Calculated properties

crystal & symmetry & case & method & remark & result & experiment \\
\hline
Cu₂GaFeTe₄ & I4̄, No. 82 & - & MACE-MPA-0 (machine-learned potential) & - & lowest ω_opt(Γ) (< 0 if imaginary) 65.36 cm^-1 & - \\
Ca3SnSe4 & P4/mmm & -2.4% biaxial strain in the (001) plane & CHGNet 0.3.0 (machine-learned potential) & - & atomic volume 26.5 Å³ per atom & - \\
Y₂CuAgSn & Amm2, No. 38 & - & r2SCAN+SOC & - & DOS within ~0.2 eV of EF 0.677 states/eV per atom & - \\
Zn₃Te₂Cl₂ & I2₁3, No. 199 & - & r2SCAN meta-GGA & - & effective mass of electrons 0.21 m₀ & - \\
GaAl3N3P & Amm2 & -1.5% uniaxial strain along [010] & r2SCANh & - & calculated direct band gap 0.547 eV & - \\
TiZn3 & P63/mmc & on the lattice of ZrZn3 & HSE06 hybrid DFT & - & DOS within ~0.2 eV of EF 0.459 states/eV per atom & - \\
HfNbSi2O7 & C2 & on the lattice of HfVSi2O7 & DFT-LDA & - & calculated bandgap energy 0.00 eV & - \\
Ba₂SH₂ & I4/mmm, No. 139 & - & DFT-LDA & - & calculated direct band gap 2.207 eV & - \\
Cd₃Ag & Cmmm, No. 65 & - & r2SCAN meta-GGA & - & unit-cell parameter b 8.575 angstrom; density 9.248 g/cc; average distance d_avg from Cd to the 12 nearest atoms 3.047 angstrom & - \\
Mo₃S₅Te & P3m1, No. 156 & - & rVV10 & without LO-TO splitting & highest optical phonon frequency at Γ 374 cm^-1 & - \\
CaCuSi₃ & I4mm, No. 107 & - & optB86b-vdW & - & formation enthalpy -0.29 eV/atom & - \\
cubic perovskite BaFeO₃ & - & - & HSE06 hybrid DFT & - & lowest ω_opt(Γ) (< 0 if imaginary) 137.2 cm^-1 & - \\
CdPbSTe & Pmm2, No. 25 & - & HSE06 hybrid DFT & without LO-TO splitting & highest optical phonon frequency at Γ 251 cm^-1 & - \\
rutile GeO₂ & P4₂/mnm, No. 136 & +4.5% shear strain between [001] and [110] & DFT-LDA & - & lowest ω_opt(Γ) (< 0 if imaginary) 147.5 cm^-1; average ε∞ 4.311; direction-averaged n(0) 2.076 & unstrained GeO2 (P42/mnm): electronic permittivity 4.4 (along c); unstrained GeO2 (tetragonal, rutile, P42/mnm): refractive index 2.05 \\
Na₂LiSe₃ & Cm, No. 8 & - & HSE06 hybrid DFT & - & calculated direct band gap 2.068 eV & - \\
TmBi₂O₄Br & P4/mmm, No. 123 & +1.5% biaxial strain in the (001) plane, other dimensions held & r2SCAN meta-GGA & - & DOS within ~0.2 eV of EF 0.656 states/eV per atom; spin polarisation of the electronic states near the Fermi level -100 %; highest spin magnetic moment among all atomic sites 1.918 μ_B; E_strained − E_unstrained 6.350 meV atom⁻¹; direction-averaged in-plane stress σip (positive for tension) 3.768 GPa & - \\
TiSe & Pm3̄m, No. 221 & - & r2SCAN meta-GGA & - & λe-ph 0.414; electronic mean free path at T = 300 K 6.323 nm & - \\
MnFeAl₂ & P4/mmm, No. 123 & -1% biaxial strain in the (100) plane & DFT-LDA & - & DOS within ~0.2 eV of EF 0.872 states/eV per atom; mean carrier speed at the Fermi energy 2.614 10⁵ m/s; spin polarisation of the electronic states near the Fermi level -48.72 %; highest spin magnetic moment among all atomic sites 1.972 μ_B & - \\
ordered ZnS₀.₄Se₀.₂Te₀.₄ & Cm, No. 8 & +2% biaxial strain in the (001) plane & r2SCAN+rVV10 & - & atomic volume 23.7 Å³ per atom & - \\
Ir3Rh & Pm-3m & - & DFT-LDA & - & lowest ω_opt(Γ) (< 0 if imaginary) 146.3 cm^-1 & - \\
NaBiSeTe & R3m, No. 160 & - & revPBE0 & - & calculated direct band gap 2.722 eV & - \\
YCuPdIn & F4̄3m, No. 216 & - & DFT (PBEsol) & without LO-TO splitting & highest optical phonon frequency at Γ 182 cm^-1 & - \\
Y₂ZnIn & Fm3̄m, No. 225 & +1.5% biaxial strain in the (110) plane, other dimensions held & CHGNet 0.3.0 (machine-learned potential) & without LO-TO splitting & highest optical phonon frequency at Γ 86 cm^-1 & - \\
CuAgGa₂O₄ & P2/m, No. 10 & - & r2SCAN meta-GGA & - & average distance d_avg from Cu to the 2 nearest atoms 1.900 angstrom; average distance d_avg from Ag to the 2 nearest atoms 2.053 angstrom & - \\
ordered In₀.₂₅Al₀.₅Ga₀.₂₅As₀.₅Sb₀.₅ & Pm, No. 6 & - & PET-OMAD-S (machine-learned potential) & - & longitudinal acoustic velocity (polycrystalline average) 4.318 km s⁻¹; transverse wave speed cT in a polycrystalline solid 2.360 km s⁻¹; θD from the mean sound velocity 260.9 K & - \\
Cs2Y2MgCdSe6 & Amm2 & on the lattice of Cs2Y2MgZnSe6 & DFT (PBEsol) & - & lowest ω_opt(Γ) (< 0 if imaginary) 35.24 cm^-1; average ε∞ 5.552; direction-averaged n(0) 2.356 & - \\
Ti3W2Al & P4/mmm & - & r2SCAN+SOC & - & atomic volume 16.1 Å³ per atom & - \\
KCuS & P6̄m2, No. 187 & - & HSE06 hybrid DFT & - & calculated bandgap energy 1.60 eV & - \\
Ta₂Pb & I4/mmm, No. 139 & -2.4% biaxial strain in the (110) plane & MS2 & - & calculated bandgap energy 0.00 eV & - \\
Rh₂Cu₃ & I4/mmm, No. 139 & at 16 GPa & TASK & - & DOS within ~0.2 eV of EF 0.826 states/eV per atom; spin polarisation of the electronic states near the Fermi level -45.74 %; highest spin magnetic moment among all atomic sites 0.685 μ_B & - \\
Ti3NbN & Pm-3m & - & r2SCAN meta-GGA & - & lattice parameter along the a axis 4.167 angstrom; density 5.749 g/cc; mean nearest-neighbour distance 2.256 angstrom; average distance d_avg from N to the 6 nearest atoms 2.084 angstrom & - \\
TaTi5Rh2 & P-4m2 & - & HSE06 hybrid DFT & doubtful: it includes the strain energy of another functional's geometry & formation enthalpy -0.45 eV/atom & - \\